Calculated properties

Compound & Space group & System & Theory & Remark & Result & observed \\
\hline
Ni3PtSi4 & P21/m & (012) surface, no spin & DFT (r2SCAN) & - & surface energy γ 1.6 J m-2 & - \\
tetragonal Y$_2$PbTe & I4$_1$/amd, no. 141 & - & r²SCAN+rVV10 & - & incompressibility 60 GPa & - \\
CaCuSF & P4/nmm & - & r²SCAN+rVV10 & - & density 4.34 g/cm3; energy above the convex hull of competing phases -5 meV per atom; cohesive energy 4.90 eV atom⁻¹ & - \\
ZnInAsSe & P-4m2 & - & r²SCAN+rVV10 & - & density 5.45 g/cm3; energy above the convex hull of competing phases 84 meV per atom; cohesive energy 3.03 eV atom⁻¹ & - \\
Mg2Cd3TeS4 & P1 & - & DFT (r2SCAN) & - & volume 26 Å^3/atom & - \\
monoclinic Ni$_5$O$_4$(AsO$_4$)$_2$ & C2/m, no. 12 & - & DFT (r2SCAN) & - & highest magnetic moment on any atom 1.37 μ_B; magnetisation μ$_{0M}$ 0.00 T; absolute DOS spin polarization at E$_F$ 95 %; E(lowest non-FM order) − E(FM) -17 meV per magnetic atom & - \\
rhombohedral CdGaSbTe & R3m, no. 160 & - & hybrid DFT (HSE06) & - & calculated smallest direct band-gap energy E$_g$,dir 0.60 eV & - \\
rock-salt MnTe & Fm$\bar{3}$m, no. 225 & (1 0 0) slab & DFT (r2SCAN) & - & IP 4.6 eV & MnTe (P63mc): ionisation energy 5 eV (film, UPS work function plus XPS valence-band maximum) \\
orthorhombic P$_2$Se$_5$ & Fdd2, no. 43 & - & r²SCAN+rVV10 & - & incompressibility 14 GPa & - \\
NdRuBr & C2/m & - & hybrid DFT (HSE06) & 4f levels left out & calculated bandgap 0.0 eV & - \\
tetragonal K$_4$Mg$_3$H$_{10}$ & I4/mmm, no. 139 & - & DFT (r2SCAN) & - & magnetization M 0.0 μB per atom & - \\
wurtzite-derived MgGeN$_2$ & - & - & hybrid DFT (HSE06) & - & calculated smallest direct band-gap energy E$_g$,dir 4.11 eV; calculated E$_g$^SOC 4.11 eV & MgGeN2 (Pna21): band gap 4.28 eV (film, optical transmittance) \\